Calculated properties

According to DFT (PBEsol), BaTiRuO6 in P-31c has a calculated band gap of 0.00 eV.
At the PET-OMat-S (machine-learned potential) level, FePt2Ga in I4/mmm (uniaxially strained by -2% along [001]) shows a volume of 14.4 Å³/atom.
At the DFT (r2SCAN) level, In3Ga2AlP6 in Pm shows a lattice constant a of 5.685 Å, a lattice constant b of 4.006 Å, a lattice constant c of 12.05 Å, a density of 4.216 g/cm³, a mean distance to the nearest neighbour of 2.408 Å and a β of the conventional cell of 90.03 °.
According to DFT (PBEsol), Mg4Sn3GeP8 in P1 (remark: doubtful) has a mean electron mass of 0.89 m_e.
According to DFT (r2SCAN), RbUO3Cl in P21/m has a lattice constant a of 7.402 Å, a lattice constant b of 4.121 Å, a lattice constant c of 8.635 Å, a density of 5.303 g/cm³, a mean distance to the nearest neighbour of 2.247 Å and a β of the conventional cell of 104.6 °. In experiments on it, a = 7.36, b = 4.113, c = 8.556 Å (single crystal, 296 K, single-crystal X-ray diffraction, on the paper's own axes).
According to DFT (PBEsol), CoPt2Ni8 in C2/m ((010)-plane biaxial strain: +1%, cell clamped out of plane) has a density of states within about 0.4 eV of the Fermi level of 1.400 states/eV per atom, a spin polarisation near the Fermi level of -59.20 %, a largest spin moment on one atom of 1.899 μB, an energy relative to the unstrained cell of 3.591 meV/atom and a mean in-plane stress, positive in tension of 4.848 GPa.
At the GW (G0W0@r2SCAN) level, Ga2B3N5 in Cm (-1.5% biaxial strain in the (010) plane) shows a calculated smallest direct gap of 5.326 eV.
At the PET-MAD-S 1.6+D3(BJ) (machine-learned potential) level, C3H12GaN in R3m (4 GPa) (remark: without LO-TO splitting) shows a top optical phonon of 3126 cm-1.
According to DFT (PBEsol), V5Se4 in I4/m (12 GPa) has a volume of 14.2 Å³/atom.
At the PBEsol+DMFT level, CrPd2 in P2_1/m (-2.4% (001) biaxial strain) shows a largest lasting moment of a d shell in the paramagnet of 3.993 μB and a largest instantaneous moment of a d shell of 4.138 μB.
At the DFT (PBEsol) level, Rh5Co in P4/mmm (uniaxially strained by -1% along [001]) shows a volume of 13.0 Å³/atom.
According to PET-OMat-S (machine-learned potential), Gd2Mn2O7 in C2/m has a volume of 15.2 Å³/atom.
According to DFT (r2SCAN), Rb2Cu2TiS4 in P4_2/mcm (+1% (001) biaxial strain) has a hole mass (harmonic mean over directions) of 1.969 m_e, an energy relative to the unstrained cell of 1.038 meV/atom and a mean in-plane stress, positive in tension of 0.810 GPa.
According to optB88-vdW, ordered MgS0.2Se0.8 in Immm (remark: doubtful: it includes the strain energy of another functional's geometry) has an energy of formation of -1.42 eV/atom.
At the BLYP level, Pt2Cu7 in P-31m shows a calculated band gap of 0.00 eV.
At the hybrid DFT (HSE06) level, Ga2Te5 in I4/m (+3% uniaxial strain along [100]) shows a lattice constant c of 6.888 Å, a density of 5.493 g/cm³, a mean distance to the nearest neighbour of 2.699 Å, a shortest distance from Te to its first shell of neighbours of 2.646 Å and a longest distance from Te to its first shell of neighbours of 3.030 Å. When unstrained Ga2Te5 (I4/m) is measured, a = 7.913, c = 6.848 Å (X-ray diffraction). When unstrained Ga2Te5 (tetragonal, I4/m) is measured, the density is 5.85 g/cm³.
At the DFT (LDA) level, ordered In0.5Al0.5As in P3m1 (-3% (11-20) biaxial strain) shows a volume of 23.8 Å³/atom.
At the HSEsol level, ErNiAs in F-43m shows a net moment of 1.00 μB/atom.
According to OFR2, YSc3Sb3Te in Imma has a density of states within about 0.4 eV of the Fermi level of 0.370 states/eV per atom.
According to rVV10, NbWS2Se2 in P-3m1 has a volume of 20.7 Å³/atom.
At the hybrid DFT (HSE06) level, Ta2VO6 in P4_2/mnm (+3% (001) biaxial strain) (remark: not the ground state) shows a largest spin moment on one atom of 2.143 μB and a median energy of the optical transitions of 6.552 eV.
At the DFT (r2SCAN) level, CsGeBiI6 in P-31m shows a hole mass (harmonic mean over directions) of 1.445 m_e and an energy relative to the P312 order of 54.04 meV/atom.
At the r2SCAN+D3(BJ)-ATM level, C6H6IP in P2_1/m (1 GPa) shows a mean electron mass of 1.15 m_e.
According to HSE06+D3, C5H5Cl3Hf in P2_1/m (1.5 GPa) has a volume of 13.8 Å³/atom.
According to PET-MAD-S 1.6 (machine-learned potential), Y4AsC2Se in P2/m (remark: without LO-TO splitting) has a top optical phonon of 446 cm-1.
At the DFT (r2SCAN) level, Y3NiZn2Al3 in P-62m (uniaxially strained by -1% along [0001]) shows a density of states within about 0.2 eV of the Fermi level of 0.581 states/eV per atom, an energy relative to the unstrained cell of 0.350 meV/atom and a uniaxial stress, positive in tension of -0.452 GPa.
At the DFT (PBEsol) level, CdMg3S3Se in Amm2 shows an energy of formation of -1.17 eV/atom.
At the BEEF-vdW level, Sn4Si9C in Cm (+1.6% uniaxial strain along [001], other dimensions held) shows an energy relative to the unstrained cell of 2.551 meV/atom and a uniaxial stress, positive in tension of 2.326 GPa.
According to DFT (r2SCAN), GdY2Ag3In3 in Amm2 (+1% biaxial strain in the (001) plane) has a density of states within about 0.2 eV of the Fermi level of 0.419 states/eV per atom, a spin polarisation near the Fermi level of -7.57 % and a largest spin moment on one atom of 6.872 μB.
At the PET-OMAD-S (machine-learned potential) level, Zn2SnSiBi4 in I-4 shows a shear modulus (Hill average) of 17.03 GPa, a Young's modulus (Hill average) of 45.07 GPa, an elastic constant C11 of 56.43 GPa, an elastic constant C12 of 35.32 GPa, an elastic constant C13 of 35.37 GPa and an elastic constant C33 of 57.84 GPa.
According to DFT (PBEsol), BaBiSbO6 in P312 has a calculated smallest direct gap of 1.935 eV.
According to r2SCAN+SOC, Au4SnGeSb2 in Imma (Imma configuration, 62% heteroatomic pairs) has a density of states within about 0.4 eV of the Fermi level of 0.412 states/eV per atom.